DFT results

Measurements on SZn (F-43m) find a shear modulus of 31.5 GPa (cubic), a Young's modulus of 74 GPa (polycrystal, CVD, treated at high temperature and pressure), a C11 of 104.6 GPa (zincblende, 300 K), a C12 of 65 GPa (cubic, single crystal), a C44 of 46.2 GPa (cubic SZn structure) and a Poisson's ratio of 0.29 (sphalerite, CVD material). sphalerite (SZn) was studied in DFT-PBEsol, where its Voigt–Reuss–Hill shear modulus equals 34.57 GPa, its polycrystalline Young's modulus (Hill) equals 90.62 GPa, its elastic constant C11 equals 107.6 GPa, its elastic constant C12 equals 65.78 GPa, its elastic constant C44 equals 48.40 GPa and its ν_VRH equals 0.311. tetragonal CGe₃ (#115) was studied in PET-OMAD-S (machine-learned potential), where its Voigt–Reuss–Hill shear modulus equals 57.45 GPa, its polycrystalline Young's modulus (Hill) equals 145.4 GPa, its elastic constant C11 equals 168.7 GPa, its elastic constant C12 equals 61.88 GPa, its elastic constant C13 equals 74.49 GPa and its elastic constant C33 equals 170.9 GPa. Within DFT-PBEsol, full-Heusler HfNi₂Sn (remark: doubtful: differences from other cells or methods may come from unequal k-meshes, smearings or other settings) is found to have a Voigt–Reuss–Hill shear modulus of 55.27 GPa, a polycrystalline Young's modulus (Hill) of 149.8 GPa, an elastic constant C11 of 212.3 GPa, an elastic constant C12 of 152.4 GPa and an elastic constant C44 of 83.24 GPa. Within DFT-PBEsol, trigonal AlInN₃Sc (#156) is found to have a Voigt–Reuss–Hill shear modulus of 127.4 GPa, a polycrystalline Young's modulus (Hill) of 318.7 GPa, an elastic constant C11 of 406.7 GPa, an elastic constant C12 of 133.7 GPa and an elastic constant C13 of 99.21 GPa. trigonal GaN₂Y (#156) was studied in DFT-PBEsol, where its Voigt–Reuss–Hill shear modulus equals 37.22 GPa, its polycrystalline Young's modulus (Hill) equals 101.8 GPa, its elastic constant C11 equals 186.6 GPa, its elastic constant C12 equals 90.59 GPa and its elastic constant C13 equals 105.8 GPa. Measurements on NaF (Fm-3m) find a shear modulus of 31.2 GPa (isotropic average of measured elastic constants), a Young's modulus of 77 GPa (polycrystal, 298 K), a C11 of 97.1 GPa (300 K), a C12 of 24 GPa (NaCl type, single crystal, 298 K) and a C44 of 28 GPa (300 K). Within DFT (LDA), rock-salt NaF (Fm-3m) is found to have a Voigt–Reuss–Hill shear modulus of 37.10 GPa, a polycrystalline Young's modulus (Hill) of 92.68 GPa, an elastic constant C11 of 135.2 GPa, an elastic constant C12 of 24.74 GPa, an elastic constant C44 of 28.29 GPa and a max. Γ phonon freq. (computed cell) of 312.9 cm-1. Within PET-OMat-S+D3(BJ) (machine-learned potential), tetragonal Al₂AsInP₂ (#119) is found to have a Voigt–Reuss–Hill shear modulus of 37.40 GPa, a polycrystalline Young's modulus (Hill) of 96.31 GPa, an elastic constant C11 of 134.0 GPa, an elastic constant C12 of 33.79 GPa, an elastic constant C13 of 59.22 GPa and an elastic constant C33 of 107.1 GPa. Within DFT-PBEsol, matlockite ClFPb is found to have a Voigt–Reuss–Hill shear modulus of 21.19 GPa, a polycrystalline Young's modulus (Hill) of 56.63 GPa, an elastic constant C11 of 88.09 GPa, an elastic constant C12 of 46.36 GPa and an elastic constant C13 of 45.55 GPa. rocksalt CaS was studied in DFT-PBEsol, where its Voigt–Reuss–Hill shear modulus equals 41.85 GPa, its polycrystalline Young's modulus (Hill) equals 102.4 GPa, its elastic constant C11 equals 138.7 GPa, its elastic constant C12 equals 23.01 GPa, its elastic constant C44 equals 33.63 GPa and its ν_VRH equals 0.223. Within MACE-MPA-0 (machine-learned potential), trigonal C₂HfNb (#164) is found to have a Voigt–Reuss–Hill shear modulus of 110.7 GPa, a polycrystalline Young's modulus (Hill) of 288.0 GPa, an elastic constant C11 of 373.4 GPa, an elastic constant C12 of 149.3 GPa, an elastic constant C13 of 160.7 GPa and an elastic constant C33 of 499.5 GPa. Within PET-OMAD-S (machine-learned potential), tetragonal Al₂InN₃ (#119) is found to have a Voigt–Reuss–Hill shear modulus of 83.20 GPa, a polycrystalline Young's modulus (Hill) of 215.0 GPa, an elastic constant C11 of 312.6 GPa, an elastic constant C12 of 65.88 GPa, an elastic constant C13 of 142.7 GPa and an elastic constant C33 of 225.5 GPa. Within PET-OMAD-S (machine-learned potential), trigonal GaHSnSr (#156) is found to have a Voigt–Reuss–Hill shear modulus of 27.67 GPa, a polycrystalline Young's modulus (Hill) of 68.06 GPa, an elastic constant C11 of 99.89 GPa, an elastic constant C12 of 28.72 GPa, an elastic constant C13 of 24.90 GPa and an elastic constant C33 of 47.05 GPa. Measurements on TeZn (F-43m) find a shear modulus of 23.5 GPa and a Young's modulus of 61.3 GPa (bulk sample, nanoindentation). Within optB88-vdW, hexagonal TeZn (#186) is found to have a Voigt–Reuss–Hill shear modulus of 20.23 GPa, a polycrystalline Young's modulus (Hill) of 53.10 GPa, an elastic constant C11 of 73.85 GPa, an elastic constant C12 of 37.38 GPa and an elastic constant C13 of 27.96 GPa. As measured, FK (Fm-3m) has a shear modulus of 17 GPa (rocksalt), a Young's modulus of 41 GPa, a C11 of 64.8 GPa (single crystal, 300 K), a C12 of 14.6 GPa (single crystal, 300 K) and a C44 of 12.5 GPa (single crystal, 300 K). Within DFT-PBE, B1 FK is found to have a Voigt–Reuss–Hill shear modulus of 16.82 GPa, a polycrystalline Young's modulus (Hill) of 42.42 GPa, an elastic constant C11 of 60.73 GPa, an elastic constant C12 of 14.01 GPa, an elastic constant C44 of 13.47 GPa and a max. Γ phonon freq. (computed cell) of 193.9 cm-1. In the lab, InN (P63mc) shows a C11 of 225 GPa (film, grazing-incidence inelastic x-ray scattering), a C13 of 108 GPa (film, grazing-incidence inelastic x-ray scattering) and a C33 of 265 GPa (film, grazing-incidence inelastic x-ray scattering). In the lab, unstrained InN (wurtzite, P63mc) shows a C12 of 104 GPa (300 K). wurtzite InN (#186) ((0001) biaxial strain, ε = +1.5%) was studied in DFT-PBEsol, where its Voigt–Reuss–Hill shear modulus equals 54.46 GPa, its polycrystalline Young's modulus (Hill) equals 142.6 GPa, its elastic constant C11 equals 204.9 GPa, its elastic constant C12 equals 94.60 GPa, its elastic constant C13 equals 81.68 GPa and its elastic constant C33 equals 196.7 GPa. Within DFT-PBEsol, GaAl2NP2 (P3m1) is found to have a Voigt–Reuss–Hill shear modulus of 51.83 GPa, a polycrystalline Young's modulus (Hill) of 133.2 GPa, an elastic constant C11 of 172.5 GPa, an elastic constant C12 of 65.00 GPa, an elastic constant C13 of 56.89 GPa and an elastic constant C33 of 231.8 GPa. In experiments on AsGa (F-43m), the shear modulus is 46.6 GPa, the Young's modulus is 116 GPa, the C11 is 118.8 GPa (single crystal, 298 K, adiabatic), the C12 is 53.8 GPa (cubic, single crystal), the C44 is 59.4 GPa (zinc blende, 300 K) and the Poisson's ratio is 0.23. Within DFT-PBEsol, zincblende AsGa (#216) is found to have a Voigt–Reuss–Hill shear modulus of 42.95 GPa, a polycrystalline Young's modulus (Hill) of 106.8 GPa, an elastic constant C11 of 109.1 GPa, an elastic constant C12 of 49.46 GPa, an elastic constant C44 of 54.83 GPa and a ν_VRH of 0.243. Cu3TaS4 (I-42m) was studied in PET-MAD-S 1.6 (machine-learned potential), where its Voigt–Reuss–Hill shear modulus equals 20.10 GPa, its polycrystalline Young's modulus (Hill) equals 55.78 GPa, its elastic constant C11 equals 100.2 GPa, its elastic constant C12 equals 74.27 GPa, its elastic constant C13 equals 73.35 GPa and its elastic constant C33 equals 100.3 GPa. tetragonal P₂Ru₂Y (#139) was studied in PET-OMAD-S (machine-learned potential), where its Voigt–Reuss–Hill shear modulus equals 102.2 GPa, its polycrystalline Young's modulus (Hill) equals 254.4 GPa, its elastic constant C11 equals 301.5 GPa, its elastic constant C12 equals 131.9 GPa, its elastic constant C13 equals 95.12 GPa and its elastic constant C33 equals 256.0 GPa. tetragonal C₂HfSi (#115) was studied in LAK, where its Voigt–Reuss–Hill shear modulus equals 60.68 GPa, its polycrystalline Young's modulus (Hill) equals 162.9 GPa, its elastic constant C11 equals 327.3 GPa, its elastic constant C12 equals 58.63 GPa and its elastic constant C13 equals 119.7 GPa. CaNi2Si2 (I4/mmm) was studied in PET-OMAD-S (machine-learned potential), where its Voigt–Reuss–Hill shear modulus equals 51.60 GPa, its polycrystalline Young's modulus (Hill) equals 133.6 GPa, its elastic constant C11 equals 187.9 GPa, its elastic constant C12 equals 41.47 GPa, its elastic constant C13 equals 86.93 GPa and its elastic constant C33 equals 169.1 GPa. hexagonal NaSbSr (#189) was studied in PET-MAD-S 1.6 (machine-learned potential), where its Voigt–Reuss–Hill shear modulus equals 22.67 GPa, its polycrystalline Young's modulus (Hill) equals 54.26 GPa, its elastic constant C11 equals 53.98 GPa, its elastic constant C12 equals 14.66 GPa, its elastic constant C13 equals 16.10 GPa and its elastic constant C33 equals 68.73 GPa. Experimentally, ClCs (ClCs structure, Pm-3m) has a Young's modulus of 25.17 GPa (polycrystal, 298 K, Voigt-Reuss-Hill average of single-crystal constants, from single-crystal elastic constants). Experimentally, ClCs (cubic, Pm-3m) has a shear modulus of 10 GPa (polycrystal, 293 K) and a Poisson's ratio of 0.27 (polycrystal, 293 K). B1 ClCs was studied in PET-OMAD-S (machine-learned potential), where its Voigt–Reuss–Hill shear modulus equals 6.56 GPa, its polycrystalline Young's modulus (Hill) equals 17.12 GPa, its elastic constant C11 equals 33.12 GPa, its elastic constant C12 equals 5.31 GPa, its elastic constant C44 equals 3.76 GPa and its ν_VRH equals 0.304. Within DFT-PBEsol, tetragonal ordered In₀.₇₅Ga₀.₂₅N (#115) is found to have a Voigt–Reuss–Hill shear modulus of 61.20 GPa, a polycrystalline Young's modulus (Hill) of 161.0 GPa, an elastic constant C11 of 246.3 GPa, an elastic constant C12 of 64.39 GPa, an elastic constant C13 of 122.8 GPa and an elastic constant C33 of 195.3 GPa. tetragonal IrSi₃Zr (#107) was studied in PET-OMAD-S (machine-learned potential), where its Voigt–Reuss–Hill shear modulus equals 42.06 GPa, its polycrystalline Young's modulus (Hill) equals 116.0 GPa, its elastic constant C11 equals 197.0 GPa, its elastic constant C12 equals 133.8 GPa, its elastic constant C13 equals 124.1 GPa and its elastic constant C33 equals 290.9 GPa. MgZn2O3 (P3m1) (+1.5% uniaxial strain along [0001]) was studied in DFT-PBEsol, where its Voigt–Reuss–Hill shear modulus equals 41.46 GPa, its polycrystalline Young's modulus (Hill) equals 112.7 GPa, its elastic constant C11 equals 209.0 GPa, its elastic constant C12 equals 104.4 GPa and its elastic constant C13 equals 85.67 GPa. Within PET-MAD-S 1.6+D3(BJ) (machine-learned potential), trigonal AlGaInN₃ (#156) is found to have a Voigt–Reuss–Hill shear modulus of 87.73 GPa, a polycrystalline Young's modulus (Hill) of 226.3 GPa, an elastic constant C11 of 319.7 GPa, an elastic constant C12 of 111.9 GPa, an elastic constant C13 of 91.61 GPa and an elastic constant C33 of 390.0 GPa. Within PET-OMAD-S (machine-learned potential), WVC (I-4m2) is found to have a Voigt–Reuss–Hill shear modulus of 92.70 GPa, a polycrystalline Young's modulus (Hill) of 245.4 GPa, an elastic constant C11 of 533.4 GPa, an elastic constant C12 of 157.6 GPa, an elastic constant C13 of 175.2 GPa and an elastic constant C33 of 215.9 GPa. cubic As₄LaSc₃ (#221) was studied in PET-OMAD-S (machine-learned potential), where its Voigt–Reuss–Hill shear modulus equals 34.85 GPa, its polycrystalline Young's modulus (Hill) equals 89.09 GPa, its max. Γ phonon freq. (computed cell) equals 237.8 cm-1, its ΔH_mix relative to ScAs (Fm3̄m) and LaAs (Fm3̄m) equals 134.2 meV per atom, its ν_VRH equals 0.278 and its polycrystalline longitudinal sound velocity equals 4.628 km/s. CsCl-type InRh (#221) was studied in PET-OMAD-S (machine-learned potential), where its Voigt–Reuss–Hill shear modulus equals 31.84 GPa, its polycrystalline Young's modulus (Hill) equals 89.48 GPa, its elastic constant C11 equals 165.1 GPa, its elastic constant C12 equals 153.6 GPa, its elastic constant C44 equals 80.61 GPa and its ν_VRH equals 0.405. Ba3PbSe4 (Pm-3m) was studied in PET-OMAD-S (machine-learned potential), where its Voigt–Reuss–Hill shear modulus equals 20.54 GPa, its polycrystalline Young's modulus (Hill) equals 52.55 GPa, its max. Γ phonon freq. (computed cell) equals 129.1 cm-1, its ν_VRH equals 0.279, its polycrystalline longitudinal sound velocity equals 3.412 km/s and its aggregate shear-wave velocity VS equals 1.889 km/s. rhombohedral ordered Hg₀.₅Zn₀.₅Se₀.₅Te₀.₅ (#160) was studied in DFT (LDA), where its Voigt–Reuss–Hill shear modulus equals 18.06 GPa, its polycrystalline Young's modulus (Hill) equals 48.73 GPa, its elastic constant C11 equals 77.10 GPa, its elastic constant C12 equals 38.54 GPa, its elastic constant C13 equals 39.36 GPa and its elastic constant C33 equals 98.20 GPa.